Fe4ScP2 (P4_2/mnm, no. 136), Ru_Fe, 1/16 substitution
functional: HSE06
remark: doubtful: it includes the strain energy of another functional's geometry
ΔE_sub: 0.00 eV

Al3Ru6Nb2Ti (C2/m, no. 12), Cd_Al (site 2 of 2), 1/6 substitution
functional: EV93
mean density of states in a window of roughly ±0.4 eV centred on E_F: 0.604 states/eV per atom

orthorhombic magnesium germanium nitride (Pna2_1, no. 33), Ga_Ge, 1/8 substitution
functional: MVS
total magnetization of the cell: 0.923 μ_B
largest atomic spin magnetic moment: 0.147 μ_B

Ta5Mo (C2/m), (100) surface, 19.6 Å film
functional: PBEsol
work function φ: 3.91 eV

CsK2Sb (cesium potassium antimonide) (Fm-3m, no. 225), As_Sb, 1/8 substitution
functional: r2SCAN
a-axis lattice constant: 8.602 angstrom
average distance from the impurity site to the 8 nearest atoms: 3.630 angstrom
relative change in volume per atom: -1.484 %

Zn3Cu2 (Fdd2, no. 43), (1 0 0) surface plane, d_slab = 6.5 Å
functional: r2SCAN
remark: doubtful: the cells may differ in a second way, such as a distortion that only some of them made, so their differences needn't come from the stated change
mean distance to the closest neighbouring atom: 2.444 angstrom
film thickness measured between the outermost atomic centers: 4.687 angstrom
shortest interatomic distance d_min: 2.421 angstrom

ZnC4H4O4 (C2, no. 5), V_O^× (site 2 of 2), 52-atom supercell, elemental reference states
functional: HSE06
formation energy: 4.39 eV

Ta2W5 (R-3m)
functional: PBEsol
mean density of states in a window of roughly ±0.2 eV centred on E_F: 0.372 states/eV per atom
modulus of rigidity (Hill average): 128.7 GPa
VRH-averaged elastic modulus E: 336.2 GPa
stiffness matrix element C11: 459.2 GPa
stiffness matrix element C12: 201.8 GPa
stiffness matrix element C13: 210.7 GPa

PtCoCu2 (I-4m2)
functional: HSE06
remark: doubtful
volume: 13.1 Å³/atom

TiTe2 (titanium ditelluride) (P6_3mc, no. 186), atomically thin sheet, 4 monolayers
functional: vdW-DF3-opt1
mean density of states in a window of roughly ±0.2 eV centred on E_F: 0.493 states/eV per atom

MgAsSe3 (R-3)
functional: PET-OMAD-S+D3(BJ) (machine-learned potential)
volume: 22.5 Å³/atom

LuCsTe2 (R-3m, no. 166)
functional: DD-r2SCANH
theoretical max. energy gap near E_F: 2.468 eV
theoretical energy gap between occupied and unoccupied states: 2.468 eV

SrAsH (P2_1/m, no. 11), V_Sr^×, 48-atom supercell, elemental reference states
functional: r2SCAN
formation energy: 5.23 eV

Ta2Zr (P6_3/mmc, no. 194), (10-10) surface plane, d_slab = 9.6 Å
functional: HSE06
mean density of states in a window of roughly ±0.2 eV centred on E_F: 0.933 states/eV per atom

In2ZnPd3 (P4/mmm, no. 123), Cu_Pd (next to 4 In, 6 Pd and 4 Zn), 1/12 substitution
functional: HSE06
remark: doubtful: it includes the strain energy of another functional's geometry
ΔE_sub: 1.19 eV

Pt3PdTe3Se5 (R3, no. 146)
functional: r2SCAN
theoretical energy band gap: 0.00 eV

Al2ZnBa2 (Immm, no. 71), (0 1 0) surface plane, d_slab = 6.8 Å
functional: HISS+SOC
work function φ: 2.60 eV

LiAgAl2Sn2Se8 (Imm2)
functional: OFR2
theoretical energy band gap: 0.29 eV

Ga4Ca (I4/mmm, no. 139), (1 0 0) surface plane, d_slab = 8.6 Å
functional: HSE06
theoretical energy band gap: 0.00 eV

CsRbK2Cl4 (P2/m), neutral Rb-on-Cs antisite, 32-atom cell
functional: r2SCAN
average outward relaxation of the first-neighbor shell around the defect: -0.097 angstrom
maximum host-atom displacement Δr_max: 0.100 angstrom

TaNb2Mn3 (P4/mmm), (110) surface, 6.4 Å film
functional: PET-OMat-S (machine-learned potential)
surface energy σ: 2.53 J m⁻²

GaPOS3 (P1), Cl substituting for O, 25% Cl
functional: r2SCAN
total magnetization of the cell: 1 μ_B
largest atomic spin magnetic moment: 0.253 μ_B

TiNi (I4/mmm, no. 139)
functional: PBEsol
volume: 13.1 Å³/atom
observed: TiNi (P21/m): volume = 13.73 Å³/atom (diffraction)

Bi2Ni2HfMg (I-42d, no. 122), (1 1 0) surface plane, d_slab = 8.7 Å
functional: HSE06
remark: doubtful: it includes the strain energy of another functional's geometry
surface energy σ: 1.22 J m⁻²

TaW3Al12 (Immm)
functional: PET-OMAD-S (machine-learned potential)
highest Gamma-point phonon wavenumber of the calculated cell: 406.0 1/cm
mixing energy relative to TaAl3 and WAl3 in the I4/mmm structure: -4.597 meV per atom

ordered Ga0.5Al0.5O (R-3m, no. 166), F_O, 1/14 substitution
functional: PBEsol
mean density of states in a window of roughly ±0.4 eV centred on E_F: 0.101 states/eV per atom

Au2Ba4AsP (P2/m, no. 10), Cd_Au (site 1 of 2), 1/8 substitution
functional: MS0
theoretical max. energy gap near E_F: 0.642 eV
theoretical energy gap between occupied and unoccupied states: 0.000 eV

ordered Hf0.25Zr0.75Bi (Pmmn, no. 59), Zr_Hf^×, 32-atom supercell
functional: HSE06
mean density of states in a window of roughly ±0.4 eV centred on E_F: 0.480 states/eV per atom

Ga3InPAs3 (R3m, no. 160), (11-20) surface plane, d_slab = 6.1 Å
functional: r2SCAN
electron affinity (EA): 4.70 eV

Zn5Au (P-62m, no. 189)
functional: PET-OMat-S (machine-learned potential)
compression modulus: 75 GPa

Ag7Cu3 (P4/mmm), (110) surface, 8.1 Å film
functional: r2SCAN
work function φ: 4.24 eV

CdZnCu2Pt4Sc8 (P2/m, no. 10)
functional: optPBE-vdW
remark: doubtful: it includes the strain energy of another functional's geometry
formation energy from the elements: -0.82 eV atom⁻¹